r²SCAN+rVV10 run on Th4GeAs3 in Pm-3m finished: volume = 27.2 Å³/atom
r2SCAN meta-GGA run on (113)-oriented La2ZnBi4 surface in P-4m2 finished: surface energy = 0.67 J/m2
r2SCAN meta-GGA run on Sc8C4N in R-3m finished: density = 3.40 g/cm³, energy above competing phases = 36 meV/atom, cohesive energy = 5.99 eV/atom, states at Fermi level = 0.21 per eV per atom
r2SCAN meta-GGA run on PbCu2CdSeS3 in Cm (remark: without scattering by electrons; metallic, and in good metals electrons carry most of the heat; the lattice part leaves out scattering by electrons, so may be too high) finished: lattice thermal conductivity along a at 300 K by the Boltzmann equation in r2SCAN = 5.31 W/(m K), lattice thermal conductivity along b at 300 K by the Boltzmann equation in r2SCAN = 4.67 W/(m K), lattice thermal conductivity along c at 300 K by the Boltzmann equation in r2SCAN = 4.24 W/(m K), mean lattice thermal conductivity with one isotope of each element at 300 K by the Boltzmann equation in r2SCAN = 4.54 W/(m K), lattice thermal conductivity in its best direction at 300 K by the Boltzmann equation in r2SCAN = 5.31 W/(m K)
r2SCAN meta-GGA run on Ag2In3 in P-3m1 finished: volume = 22.9 Å³/atom
r2SCAN meta-GGA run on Ga5As3Te3 in Cm finished: formation energy = -0.40 eV/atom
DFT (PBEsol) run on Ho3Y in P63/mmc finished: shear modulus = 28 GPa, Young's modulus = 68 GPa
r2SCAN meta-GGA run on AlGe in P-1 finished: magnetic moment = 0.00 μB/atom
r2SCAN meta-GGA run on Sr2Nb5O9 in P4/mmm finished: magnetic moment = 0.00 μB/atom
r2SCAN meta-GGA run on Co2Ge in Pnma finished: width of the hyperbolic range of photon energy = 0.00 eV, chroma C* = 5, lightness L* = 79, redness a* = 1, yellowness b* = 5, least plasma energy over polarisations = 2.92 eV
r2SCAN meta-GGA run on Cu3SI2 in Imm2 finished: formation energy = -0.23 eV/atom
r2SCAN meta-GGA run on Mg2(BO3)F in Pnma finished: density = 3.09 g/cm³, energy above competing phases = 4 meV/atom, cohesive energy = 5.82 eV/atom
r2SCAN meta-GGA run on Ni3Sn in Fm-3m finished: calculated band gap = 0.00 eV [experimental value: Ni3Sn (P63/mmc): band gap = 0 eV (metallic, no gap)]
r²SCAN+rVV10 run on RePd3 in C2/m finished: magnetic moment = 0.00 μB/atom
r²SCAN+rVV10 run on (10-11)-oriented Ge4Te3Se surface in R3m finished: surface energy = 0.35 J/m2
r²SCAN+U run on GdCrF6 in R-3 finished: formation energy = -3.68 eV/atom
r2SCAN meta-GGA run on Na2ZnGeO4 in P2/m finished: formation energy = -1.80 eV/atom
r2SCAN meta-GGA run on Th3Ru2Al4 in P-62m finished: formation energy = -0.53 eV/atom
r2SCAN meta-GGA run on Ba2IrO5 in Pnma, temperature: 600 (remark: without scattering by spins) finished: lattice thermal conductivity in its best direction at 600 K by the Boltzmann equation in r2SCAN = 1.43 W/(m K), mean lattice thermal conductivity with one isotope of each element at 600 K by the Boltzmann equation in r2SCAN = 0.99 W/(m K), lattice thermal conductivity along a at 600 K by the Boltzmann equation in r2SCAN = 0.82 W/(m K), lattice thermal conductivity along b at 600 K by the Boltzmann equation in r2SCAN = 1.43 W/(m K), lattice thermal conductivity along c at 600 K by the Boltzmann equation in r2SCAN = 0.71 W/(m K)
r²SCAN's bands fitted to HSE06's (with spin-orbit coupling) run on HgTeSe2 in C2/m finished: band gap of the bands used, in HSE06 with spin-orbit coupling = 0.97 eV
phonons at Γ and the response to a field (r²SCAN) run on Sc2Se2S in Fddd, temperature: 600, bands: hse06, carriers: electrons, doping: 19 finished: static permittivity, as AMSET was given it = 20.9, polar phonon's effective energy = 38 meV
r2SCAN meta-GGA run on LiMgGe in F-43m, spin-orbit: if heavy finished: logarithmic mean energy of the phonons that couple in r2SCAN, with any correction for spin-orbit coupling = 14.5 meV, London penetration depth without defects in r2SCAN, with any correction for spin-orbit coupling = 45 nm, coherence length without defects in r2SCAN, with any correction for spin-orbit coupling = 724 nm, product of λ and the phonons' mean square energy in r2SCAN, with any correction for spin-orbit coupling = 236 meV²
DFT (PBEsol) run on TiNiSi-type LaPdSn finished: volume = 23.6 Å³/atom
Meep, on r²SCAN run on MnFeCo2 in P4/mmm finished: wire-grid extinction ratio at 193 nm = 9.8 dB, wire-grid transmittance at 193 nm = 25 %